Formula; Theory; Average volume per atom [A^3/atom]; measured
beta-cobalt metal; PET-OMat-S (machine-learned potential); 10.9; volume 11.13 Å³/atom (diffraction)